First-principles data

HgInAsSe (space group R3m) | PET-OMat-S (machine-learned potential) (remark: without LO-TO splitting) | highest-frequency Γ mode without LO–TO splitting 201 1/cm
W-Mn-Fe-Ga compound WMnFeGa (space group P4̄3m) | DFT-HSE06 | calculated energy band gap 0.35 eV
Hf-Rh-Ga compound HfRh₆Ga (space group P4/mmm) | SCAN (remark: doubtful: it includes the strain energy of another functional's geometry) | formation energy -0.56 eV atom⁻¹
yttrium ruthenium aluminum antimonide (YRu₃AlSb) (space group P6̄m2) | DFT-HSE06 | net magnetic moment μ 0.21 μB/atom
Ni3Pd3InSn (space group Pm), +1% biaxial strain in the (010) plane | PBEsol+DMFT | maximum long-time d-shell magnetic moment in the paramagnetic phase 0.262 Bohr magnetons | maximum instantaneous local moment of a d shell 1.007 Bohr magnetons | m*/m_band 1.813
rubidium osmium oxide (Rb₄OsO₄) (space group C2/m) | DFT-PBEsol | net magnetic moment μ 0.22 μB/atom
Ni3Au4 (space group I4/mmm), +1.2% uniaxial strain along [100] | DFT-PBEsol | cell volume per atom 14.2 Å³/atom
L10 CoPt (space group P4/mmm) | DFT (LDA) | net magnetic moment μ 1.04 μB/atom; vs expt.: net moment = 1.2 μB/atom